How well do first-principles methods describe V4GeSe8 (F-43m)?

### Lattice constant a
| source | value | notes |
|---|---|---|
| r²SCAN | 10.38 Å | calculated |
| measured | 10.159 Å | 300 K, X-ray powder diffraction |
| measured | 10.139 Å | cubic |